First-principles data

According to PBEsol, the (4 1 1) face of Nb$_{4}$Ge$_{3}$ in #220 has a surface energy of 2.0 J/m2.

At the HSE06 level, Ba3SrCa2Mo2O12 in P-4m2 shows a net spin moment of 0.0 μB per atom.

At the r2SCAN level, Al$_{2}$La$_{9}$SrN$_{8}$ in #99 shows a shear modulus of 50 GPa and a modulus of elasticity in tension of 125 GPa.

According to r2SCAN+rVV10, Ta$_{2}$CS$_{2}$ in #186 has a formation energy from the elements of -1.1 eV per atom.

At the G₀W₀@r2SCAN (with r2SCAN's spin-orbit coupling added) level, SnHgAg$_{2}$Se$_{2}$S$_{2}$ in #5 shows a minimum vertical band gap from one-shot GW with spin-orbit coupling of 0.54 eV and a calculated G₀W₀+SOC gap difference E$_{g}$(direct) − E$_{g}$(fundamental) of 0.00 eV.

At the r2SCAN level, In$_{2}$Hf$_{4}$C$_{3}$ in #12 (no spin) shows a formation energy from the elements of -0.8 eV per atom.

According to r2SCAN+U, Ti$_{3}$GaO$_{8}$ in #2 has a B$_{0}$ of 210 GPa.

At the r2SCAN+rVV10 level, skippenite (Bi2TeSe2) in R-3m shows a crystallographic density D$_{x}$ of 7.55 g/cm3, a signed distance to the hull of all other phases (positive above) of 41 meV/atom and a cohesive energy of 2.95 eV per atom. Experimentally, it has a density of 7.94 g/cm³ (tetradymite structure, from X-ray cell).

At the r2SCAN+rVV10 level, the (1 0 0) face of Bi$_{2}$Pd$_{2}$Ba in #11 shows a surface energy of 0.8 J/m2.

At the PBEsol level, Ta$_{2}$Si in #140 shows a crystallographic density D$_{x}$ of 13.65 g/cm3, a signed distance to the hull of all other phases (positive above) of -2 meV/atom and an electronic density of states at the Fermi level N(E$_{F}$) of 0.51 per eV per atom. In the lab, it shows a density of 13.54 g/cm³ (tetragonal, X-ray density).

According to r2SCAN+rVV10, LiNaSiB$_{3}$ in #166 has a formation energy from the elements of -0.2 eV per atom.

At the r2SCAN level, CuScW2O8 in C2/c shows a B$_{0}$ of 138 GPa.

According to the study of adsorption in HSE06 (starting from r2SCAN+rVV10's structures), the (1 1 1) face of Ga$_{3}$Co in #136 (remark: on one of two sides that nearly tie) has a HSE06 ΔE$_{ads}$(H) of -0.52 eV.

At the r2SCAN+rVV10 level, YAu3Te3 in R-3 shows a formation energy from the elements of -0.5 eV per atom.

According to r2SCAN, NiBi2 in P63/mmc has a formation energy from the elements of 0.1 eV per atom.

According to PBEsol, ThCa$_{2}$B$_{6}$C$_{6}$ in #55 has a B$_{0}$ of 166 GPa.

According to HSEsol, Si(SO4)2 in Pnnm has a net spin moment of 0.0 μB per atom.

At the r2SCAN level, Zr$_{8}$C$_{2}$N in #12 (remark: with most of the surface rearranged) shows a Wulff shape elongation of 1.02, a flatness of the equilibrium crystal shape of 1.05, an area fraction of the dominant facet family in the Wulff shape of 27 %, a Wulff-averaged surface energy of 1.82 J/m2, an energy of formation for a particle 5 nanometres in size of -0.429 eV per atom and a sphericity of the equilibrium crystal shape of 0.94.

At the the study of doping limits (r2SCAN, against HSE06's band edges) level, In$_{2}$C$_{3}$N$_{6}$ in #167 shows a p-type Fermi level limit above E$_{v}$ of 1.36 eV and an E$_{C}$ − E$_{F}$ at the n-type doping limit of -0.35 eV.

At the HSE06 level, TaAlAgLaO$_{6}$ in #216 shows a calculated lowest direct bandgap of 4.69 eV, a calculated band gap in the presence of spin-orbit coupling of 4.17 eV, a crystallographic density D$_{x}$ of 7.91 g/cm3 and a signed distance to the hull of all other phases (positive above) of 104 meV/atom.

According to HSE06, RbClO4 in Pnma has a calculated bandgap of 8.0 eV.

At the HSEsol level, In$_{15}$CuTe$_{8}$S$_{16}$ in #8 shows a maximum magnetic moment on an individual atom of 0.41 μ_B and a J$_{s}$ of 0.02 T.

According to r2SCAN, Sr$_{3}$GeSe in #62 has a formation energy from the elements of -1.2 eV per atom.

At the r2SCAN+rVV10 level, Sn$_{2}$SrAs$_{2}$ in #166 shows an average volume per atom of 28 Å³/atom. Measurements on it find a volume of 27.27 Å³/atom (diffraction).

According to r2SCAN, Ba$_{2}$SiO$_{4}$ in #173 has a formation energy from the elements of -3.2 eV per atom. When Ba2SiO4 (Pnma) is measured, the formation enthalpy is -3.4012 eV/atom (298 K).

At the r2SCAN level, Ca$_{2}$ThMoO$_{12}$P$_{2}$ in #141 shows a crystallographic density D$_{x}$ of 4.58 g/cm3, a signed distance to the hull of all other phases (positive above) of 33 meV/atom and a cohesive energy of 6.16 eV per atom.

According to r2SCAN+U, FeAs$_{2}$O$_{4}$ in #135 has a formation energy from the elements of -1.4 eV per atom.

According to r2SCAN, Pt$_{7}$Sc in #65 has a B$_{0}$ of 242 GPa.

According to r2SCAN, Nb2B3 in Cmcm has a shear modulus of 222 GPa and a modulus of elasticity in tension of 529 GPa.

At the r2SCAN+rVV10 level, Ag14Te in P4/nmm shows an average volume per atom of 18 Å³/atom.

At the r2SCAN+rVV10 level, R-Nb2O5 in C2/m shows an average volume per atom of 14 Å³/atom. In experiments on Nb2O5 (C2/m), the volume is 14.64 Å³/atom (diffraction).

At the PBEsol level, ReZnSiO$_{2}$N$_{2}$ in #8 shows a crystallographic density D$_{x}$ of 8.14 g/cm3 and a signed distance to the hull of all other phases (positive above) of 116 meV/atom.